Calculated properties

[HSE12] hexagonal BaMgCu2 in P63/mmc, no. 194: theoretical E_gap = 0.0 eV
[PBEsol] tetragonal Ti2PtNiCu2Al2 in P-4m2, no. 115, neutral aluminum on the nickel site (Al_{Ni}), 32-atom cell, μi = μi(pure element): formation enthalpy = 1.3 eV
[vdW-DF-cx] Ca3Pt2In3 in P-62m, (10-10) surface, 6.4 Å film (remark: doubtful: it includes the strain energy of another functional's geometry): surface energy σ = 1.1 J/m2
[PBEsol] Ta2Ni2GeSi in Pmc21, Al substituting for Si, 1 in 4: substitutional energy = 1.2 eV
[B1WC] tetragonal VGeO4 in I-4, no. 82: theoretical width of the largest electronic gap close to EF = 2.229 eV, theoretical gap between the highest occupied and lowest unoccupied levels = 2.225 eV, maximum local spin moment = 0.934 Bohr magnetons
[HSEsol] orthorhombic Sr5InGe2 in Fmmm, no. 69, neutral indium-site vacancy (V_{In}), cell size N_atoms = 32: mean density of states in a window of roughly ±0.4 eV centred on EF = 0.493 states/eV per atom
[PBEsol] tetragonal Pd3Ni in I4/mmm, no. 139, (100) slab, 3.8 Å thick film: surface energy σ = 1.9 J/m2
[HSE06] tetragonal V4Rh4Co in I4/mmm, no. 139, copper incorporated on the rhodium sublattice (Cu_{Rh}), on 1 of 12 sublattice sites: mean density of states in a window of roughly ±0.4 eV centred on EF = 0.632 states/eV per atom
[r2SCAN] V5Se2S2 in C2/m: average distance d_avg from Se to the 6 nearest atoms = 2.526 angstrom, average distance d_avg from S to the 6 nearest atoms = 2.391 angstrom
[HSE06] monoclinic Nb2Mo2CN3 in P2/m, no. 10, phosphorus incorporated on the nitrogen sublattice (P_{N}) (site 2 of 3), on 1 of 12 sublattice sites: mean density of states in a window of roughly ±0.4 eV centred on EF = 0.213 states/eV per atom
[HSE06] monoclinic Y4CSeS2 in P2/m, no. 10, iodine incorporated on the sulfur sublattice (I_{S}) (site 2 of 2), on 1 of 8 sublattice sites: mean density of states in a window of roughly ±0.4 eV centred on EF = 0.246 states/eV per atom
[PET-OMAD-S (machine-learned potential)] K2S3 in Cmc21: E_form = -0.8 eV per atom [measured: formation enthalpy = -467 kJ/mol (at 298 K, from a table of recommended values)]
[HSE06] trigonal Mg2CdHf3N6 in P31m, no. 157: volume = 13 Å^3/atom
[HSE06] trigonal CeTi2O6 in P-31m, no. 162, (11-20) slab, 10.1 Å thick film: theoretical E_gap = 3.7 eV [measured: bulk CeTi2O6 (C2/m): band gap = 2.7 eV]
[MS-B86bl] monoclinic W2ReS3Se3 in Cm, no. 8, atomically thin sheet, 1 ML (remark: doubtful: it includes the strain energy of another functional's geometry): E_form = -0.4 eV per atom
[optB88-vdW] monoclinic Pd3Ni3Ag2Sn4 in P2/m, no. 10, neutral palladium-site vacancy (V_{Pd}) (11-fold site), 24-atom cell, μi = μi(pure element) (remark: doubtful: it includes the strain energy of another functional's geometry): formation enthalpy = -0.1 eV
[r2SCAN] rhombohedral Co3GaAl3 in R-3m, no. 166, indium incorporated on the gallium sublattice (In_{Ga}), on 1 of 4 sublattice sites: mean density of states in a window of roughly ±0.4 eV centred on EF = 0.399 states/eV per atom, spin polarization near the Fermi level = 21.85 %, cell spin magnetic moment = 4.355 Bohr magnetons, maximum local spin moment = 0.575 Bohr magnetons
[PET-OMat-S (machine-learned potential)] tetragonal BaAgGa3 in I4mm, no. 107, (100) slab, 4.5 Å thick film: surface energy σ = 0.6 J/m2
[r2SCAN] Ti2PtPdGe2 in Pm, neutral Ge vacancy (site 7 of 8), 48-atom cell, from the pure elements: formation enthalpy = 4.1 eV
[r2SCAN] UAu2 in P6/mmm, Ga substituting for Au, 1 in 24 (remark: not the ground state): mean density of states in a window of roughly ±0.4 eV centred on EF = 1.014 states/eV per atom, spin polarization near the Fermi level = 42.60 %, cell spin magnetic moment = 31.43 Bohr magnetons, maximum local spin moment = 2.563 Bohr magnetons
[PET-OMAD-S (machine-learned potential)] cubic Cr2Ru in Fd-3m, no. 227, neutral chromium-site vacancy (V_{Cr}), supercell size: 24 atoms, chemical potential limit: Ru-rich: formation enthalpy = 1.5 eV
[r2SCAN+D3(BJ)-ATM] orthorhombic La2NTe in Cccm, no. 66: mean density of states in a window of roughly ±0.4 eV centred on EF = 0.511 states/eV per atom
[PBEsol] hexagonal V2WB6 in P6/mmm, no. 191: B0 = 315 GPa
[HSEsol] cubic MgScCu2 in Fm-3m, no. 225, (110) slab, 8.9 Å thick film: theoretical E_gap = 0.0 eV
[HISS] orthorhombic GaB2P3 in Imm2, no. 44, (100) slab, 6.7 Å thick film: theoretical lowest direct bandgap = 1.767 eV
[PBEsol] tetragonal RhPt2Zn3 in P4/mmm, no. 123: E_form = -0.5 eV per atom
[r2SCAN+rVV10] orthorhombic LaYNiCu in Amm2, no. 38, neutral yttrium-site vacancy (V_{Y}), 24-atom cell, μi = μi(pure element): formation enthalpy = 2.5 eV
[PBEsol] SrCu2O3 in Pmmn: mean density of states in a window of roughly ±0.4 eV centred on EF = 0.300 states/eV per atom
[PET-MAD-S 1.6 (machine-learned potential)] cubic Mg3Ga in Pm-3m, no. 221, (111) slab, 7.5 Å thick film: surface energy σ = 0.6 J/m2
[HSE06] NaBC in P63/mmc, (11-20) surface, 7.0 Å film: ionization energy = 3.2 eV
[HISS] IrRhAl4, (010)-cut slab, slab thickness of about 7 Å, indexed in the ordered cell, Al atoms nearest the surface replaced with Pt: mean density of states in a window of roughly ±0.2 eV centred on EF = 0.416 states/eV per atom
[HISS] cubic La6In2N in Fm-3m, no. 225, (111) slab, 5.8 Å thick film: workfunction = 3.0 eV